| crystal | space group | case | observed | method | remark | result |
|---|---|---|---|---|---|---|
| CoAgAl | #156 | - | - | MACE-MPA-0 (machine-learned potential) | - | shear modulus (VRH average) 37.44 GPa; aggregate Young's modulus Y (VRH) 100.9 GPa; elastic stiffness coefficient c11 168.9 GPa; elastic stiffness coefficient c12 89.11 GPa; elastic stiffness coefficient c13 72.06 GPa; elastic stiffness coefficient c33 190.2 GPa |
| Ti6InAlC2 | #123 | - | - | PBEsol | doubtful: the average over energy may be far from the value at the Fermi level itself, and can even change the other way | mean density of states in a window of roughly ±0.4 eV centred on E_F 0.664 states/eV per atom |
| wurtzite copper(I) chloride | - | (11-20) face, film thickness 3.8 Å | - | PBE | - | valence band maximum below the vacuum level 4.83 eV |
| WAs | #109 | (1 1 0) face, film thickness 5.9 Å | - | AM05 | - | calculated band gap 0.00 eV |
| PdPtSbBi | P3m1 | - | - | MACE-MPA-0 (machine-learned potential) | - | K_0 102 GPa |
| TaNbW2S4Se4 | #187 | - | - | PBE+D3(BJ) | - | V/N 19.3 Å³ per atom |
| HgInGaTe4 | #82 | - | - | PBEsol | - | E_form -0.26 eV per atom |
| SnSTe | #156 | ultrathin sheet, layer count 4 | - | r²SCAN+D3(BJ) | - | average nearest-neighbor distance ⟨d_NN⟩ 2.728 angstrom; distance between the outermost atomic planes 21.87 angstrom; average interlayer distance d 6.167 angstrom |
| PbSiGeC | #24 | - | - | PET-OMat-S (machine-learned potential) | - | isotropic aggregate V_S 2.359 km/s; Debye temperature derived from elastic moduli 289.6 K |
| ZrSnS2Se2 | - | Se-site Cl in a sheet, 25% Cl doping | - | r²SCAN | - | work function φ 5.44 eV |
| Mg | R-3m | neutral Mg vacancy (site 2 of 2), 27-atom cell | - | LAK | - | mean density of states in a window of roughly ±0.4 eV centred on E_F 0.403 states/eV per atom |
| ordered Ta0.5Nb0.5P | #25 | Ta-site W, 1 of 8 replaced | - | PBE | - | mean density of states in a window of roughly ±0.4 eV centred on E_F 0.214 states/eV per atom |
| MgCdSe2O8 | #12 | - | - | PBE | - | V/N 13.9 Å³ per atom |
| Sb2SeTe2 | #11 | - | - | PET-MAD-S 1.6 (machine-learned potential) | - | shear modulus (VRH average) 13.14 GPa; aggregate Young's modulus Y (VRH) 32.09 GPa; Poisson's ratio from the Hill-averaged bulk and shear moduli 0.221; longitudinal wave speed c_L in a polycrystal 2.492 km/s; isotropic aggregate V_S 1.492 km/s; Debye temperature derived from elastic moduli 154.0 K |
| Fe2CoNiB2 | Fmm2 | (110) surface, 3.5 Å film | - | LDA | doubtful | net magnetic moment μ 0.84 μB/atom |
| Li2TaNbO6 | #146 | neutral Li-site vacancy (site 2 of 2), 40-atom cell, μ_i = μ_i(pure element) | - | PW91 | doubtful: it includes the strain energy of another functional's geometry | formation energy 5.16 eV |
| WMo6C7 | #187 | Mo-site vanadium (site 1 of 3), 5.56% V doping | - | PBEsol | - | mean density of states in a window of roughly ±0.4 eV centred on E_F 0.244 states/eV per atom |
| Sc3InAlN5 | #8 | - | - | PBEsol | - | minimum optical phonon frequency ω_min at the Γ point (imaginary modes negative) 46.62 1/cm |
| Co2AgCu | #99 | - | - | MACE-MPA-0 (machine-learned potential) | - | K_0 123 GPa |
| FeCoB2 | #26 | (0 1 0) face, film thickness 7.8 Å | - | PBEsol | - | surface energy σ 3.50 J/m2 |
| Ni4AgZn5 | #123 | - | - | PBE | - | E_form -0.21 eV per atom |
| hexagonal pentatitanium trisilicide | - | - | - | r²SCAN | - | mean density of states in a window of roughly ±0.4 eV centred on E_F 0.633 states/eV per atom |
| thenardite (sodium sulfate) | #70 | - | formation enthalpy = -1388 kJ/mol (powder, 298.15 K, evaluated calorimetric data) | r²SCAN+D3(BJ)-ATM | doubtful: it includes the strain energy of another functional's geometry | E_form -2.02 eV per atom |
| LaYTa2O8 | #3 | neutral antisite Y on the Ta sublattice (site 2 of 2), 24-atom cell, μ_i = μ_i(pure element) | - | vdW-DF-cx | doubtful: it includes the strain energy of another functional's geometry | formation energy 3.94 eV |
| B20 manganese monosilicide | #198 | (0 0 1) face, film thickness 8.9 Å | - | WC | - | net magnetic moment μ 0.76 μB/atom |
| Nb5S8 | #12 | - | - | SevenNet-l3i5 (machine-learned potential) | doubtful: it includes the strain energy of another functional's geometry | E_form -1.06 eV per atom |
| SnGeBr2I2 | #10 | Sn-site Ga, 1 of 4 replaced | - | rVV10 | - | unit-cell edge length a 6.685 angstrom; lattice constant b 4.241 angstrom; unit-cell edge length c 7.394 angstrom; average distance from the dopant site to its 6 nearest neighbors 3.002 angstrom; relative change in volume per atom -1.980 % |
| ordered Ge0.75Si0.25 | #10 | Ge-site As (next to 3 Ge and 1 Si), 1 of 24 replaced | - | LDA | doubtful: it includes the strain energy of another functional's geometry | ΔE_sub 0.48 eV |
| NbWSe3Te | #156 | Se-site As (site 3 of 3), -1% biaxial strain in the (0001) plane, 1/12 doping | - | rev-vdW-DF2 | - | ΔE_sub 1.41 eV |
| Sc3InN4 | R-3m | neutral Sc vacancy (site 1 of 2), 32-atom cell | - | PBEsol | - | average nearest-neighbor outward relaxation at the defect site 0.135 angstrom; maximum host-atom displacement 0.135 angstrom |
| In4GaSb5 | Imm2 | - | - | MACE-MPA-0 (machine-learned potential) | - | K_0 42 GPa |
| CuAl4 | #71 | neutral Al-site vacancy (next to 11 Al and 1 Cu), periodic cell with 35 atoms | - | r²SCAN | - | mean density of states in a window of roughly ±0.4 eV centred on E_F 0.366 states/eV per atom |